First-principles data

Bi2Sb2SeTe5, sheet by HSE (remark: doubtful) -> conduction band minimum below the vacuum level 4.39 eV
Ge2TeSe (No. 6) by SCAN (remark: doubtful: it includes the strain energy of another functional's geometry) -> ΔH_mix relative to GeTe (R3m) and GeSe (R3m) 15.04 meV/atom
(100)-oriented KCu3S2 surface (No. 12), slab thickness = 19.8 Å by r²SCAN -> conduction band minimum below the vacuum level 2.92 eV
Bi3SbTe6 (No. 8), 2D slab, N = 2 layers by r2SCAN+D4 (remark: doubtful) -> VBM depth below vacuum 5.22 eV
Mg2SSe (No. 166) by GGA-PBEsol -> a 3.757 Å, unit-cell edge length c 18.41 Å, crystallographic density Dx 3.533 g/cm3, average nearest-neighbour interatomic distance 2.640 Å, min. internuclear distance 2.622 Å
(11-20)-oriented InScO3 surface (No. 161), slab thickness = 10.9 Å by GGA-PBE -> surface energy γ 1.25 J/m^2
MgZn2O3 (No. 25), La on the Mg site (LaMg), 1-in-8 replacement by r²SCAN -> calculated maximum gap around the Fermi energy 1.778 eV, calculated occupied-unoccupied gap 0.000 eV; vs measured: MgZn2O3 (alloy, P63mc): band gap = 3.99 eV (film, optical transmission)
TaNb4CN4 (P-6m2) by GGA-PBE -> a 2.977 Å, unit-cell edge length c 14.39 Å
Al4PSbAs2 (No. 6) by PBE+D3(BJ) -> enthalpy of formation -0.37 eV per atom
Fe2CoCu (Pmmm), (110) surface, 8.0 Å film by LDA -> largest on-site spin moment 2.478 Bohr magnetons
baddeleyite-type TiO2 by MACE-MPA-0 (machine-learned potential) -> enthalpy of formation -3.13 eV per atom; vs measured: TiO2 (phase not stated): formation enthalpy = -944 kJ/mol (298 K)
(11-20)-oriented MgZnSSe surface (No. 160), slab thickness = 6.0 Å by r²SCAN (remark: doubtful: it includes the strain energy of another functional's geometry) -> surface energy γ 0.54 J/m^2
hexagonal Pd2Si by GGA-PBEsol -> enthalpy of formation -0.74 eV per atom; vs measured: formation enthalpy = -240 kJ/mol (298 K)
W2MoS6 (No. 8), 2D slab, N = 2 layers by HSE06@PBE (remark: doubtful) -> conduction band minimum below the vacuum level 3.61 eV
Ga2Al2P3As (R3m), (11-20) surface, 9.8 Å film by LDA -> calculated E_gap 0.92 eV
(10-10)-oriented 2H-AlP surface, slab thickness = 16.8 Å by MS2 (remark: doubtful: it includes the strain energy of another functional's geometry) -> surface energy γ 0.94 J/m^2
tetragonal PbTiO3, In on the Ti site (InTi), 1-in-6 replacement by GGA-PBE (remark: doubtful: it includes the strain energy of another functional's geometry) -> substitution energy 6.21 eV
LuTlAsCl (R3m), sheet, 4 layers by r²SCAN (remark: doubtful: the gap is so narrow that the bands may be crossed or inverted) -> calculated E_gap 0.07 eV
CdZn2STe2 (No. 8), neutral vacancy on the Te sublattice (VTe) (next to 1 Cd and 3 Zn), calculated in a cell of 36 atoms by r²SCAN -> average outward breathing displacement of the defect's nearest neighbours -0.158 Å, maximum change in position of a host atom 1.429 Å
(110)-oriented B2 CsCl surface, slab thickness = 5.6 Å by RPBE (remark: doubtful: it includes the strain energy of another functional's geometry) -> surface energy γ 0.07 J/m^2
YNbO4 (No. 13), Zr on the Y site (ZrY), 1-in-4 replacement by r²SCAN -> a 5.092 Å, unit cell dimension b 5.356 Å, unit-cell edge length c 5.266 Å, average bond length at the dopant site (8 nearest neighbors) 2.232 Å, relative variation of the volume per atom -2.460 %
Sb2Se3 (Pnma), sheet, 4 layers by SevenNet-0+D3(BJ) (machine-learned potential) -> energy of cleavage 0.50 J/m^2
(11-20)-oriented CsRbF2 surface (No. 166), slab thickness = 4.2 Å by HSE06@PBE -> calculated smallest valence-to-conduction band gap at the same k-point 6.317 eV
Hg3BiSbS2Cl8 (No. 8) by SevenNet-l3i5+D3(BJ) (machine-learned potential) -> bulk elastic modulus 29 GPa